1. SiGe (P3m1): PBE (remark: doubtful: it includes the strain energy of another functional's geometry) formation energy from the elements 0.03 eV atom⁻¹
2. V3InO6 (R3): PBEsol formation energy from the elements -2.11 eV atom⁻¹
3. TaVSe5 (I4mm, No. 107), P = 4 GPa: PET-MAD-S 1.6 (machine-learned potential) cell volume per atom 33.4 Å^3/atom
4. Ta2NbCN2 (Pm, No. 6): MACE-MPA-0 (machine-learned potential) lowest optical phonon frequency at Γ (imaginary shown as negative) 81.55 1/cm
5. Pd2Cu (Cmcm, No. 63), P = 8 GPa: PBEsol average DOS within approximately ±0.2 eV of the Fermi level 0.902 states/eV per atom
6. WSeTe, sheet: rev-vdW-DF2 (remark: without LO-TO splitting) highest phonon wavenumber at q = 0 (without LO–TO splitting) 274 1/cm
7. Ga2NSb (P-4m2, No. 115): LDA average DOS within approximately ±0.2 eV of the Fermi level 0.445 states/eV per atom, mean Fermi speed 6.522 10⁵ m/s
8. Ti4GaC2Bi (P-6m2, No. 187), uniaxial strain ∥ [0001]: -0.75%: RPBE cell volume per atom 15.2 Å^3/atom
9. rock-salt indium arsenide, (111) plane strained biaxially by +0.8%: PBEsol cell volume per atom 22.8 Å^3/atom [measured: unstrained InAs (F-43m): volume 27.79 Å³/atom (diffraction)]
10. Sn4SSe3 (Pm, No. 6): rev-vdW-DF2 cell volume per atom 26.7 Å^3/atom
11. InAlPAs (R3m, No. 160), (0001) plane strained biaxially by -1%: GFN1-xTB (tight binding) lowest optical phonon frequency at Γ (imaginary shown as negative) -29.12 1/cm
12. rock-salt barium selenide: PBEsol cell volume per atom 35.6 Å^3/atom [measured: volume 35.94 Å³/atom (diffraction)]
13. tetragonal perovskite strontium stannate, uniaxial strain ∥ [001]: +0.75%: PBEsol (remark: doubtful) hole effective mass (harmonic mean over directions) 2.012 m_0
14. InAlO3 (C2/m, No. 12), P = 4 GPa: HSE06@PBE calculated direct gap Eg,dir 4.322 eV
15. SbO2 (Fm-3m): PBEsol N(EF) 0.472 states/eV per atom, mean Fermi speed 3.956 10⁵ m/s, G_VRH 59.25 GPa, E_VRH 159.8 GPa, elastic stiffness constant C11 329.5 GPa, elastic stiffness constant C12 99.40 GPa
16. NbMnB2 (Amm2, No. 38), magnetic ordering: ferromagnetic: PBE a-axis lattice constant 3.049 Å, lattice parameter b 3.187 Å, c lattice constant 8.261 Å, ρ_calc 7.011 g/cc, nearest-neighbor distance averaged over all atoms 2.048 Å
17. Mg2AsCl (R3m), +1.5% biaxial strain in the (0001) plane: PBE+D3 cell volume per atom 25.8 Å^3/atom
18. H4NF (P6_3mc, No. 186): PET-OMAD-S (machine-learned potential) cell volume per atom 10.0 Å^3/atom [measured: volume 10.17 Å³/atom (diffraction)]
19. BaAuTeF (P4/nmm, No. 129): PBE0 calculated direct gap Eg,dir 2.183 eV
20. GaBAsSb (Pmm2, No. 25): PBE calculated electronic band gap 0.00 eV
21. TiSi2O6 (C222), at 4 GPa: PBE (remark: doubtful) hole effective mass (harmonic mean over directions) 2.059 m_0
22. SnGe2SiO8 (Imm2, No. 44): rigid-ion Morse (force field) bulk modulus B 263 GPa
23. rock-salt tantalum carbide (Fm-3m, No. 225): LDA formation energy from the elements -0.68 eV atom⁻¹ [measured: formation enthalpy -143.1 kJ/mol (cubic, 298 K)]
24. In6AlP5As2 (R3m, No. 160), (0001) plane strained biaxially by +3%: PET-OMat-S (machine-learned potential) cell volume per atom 27.6 Å^3/atom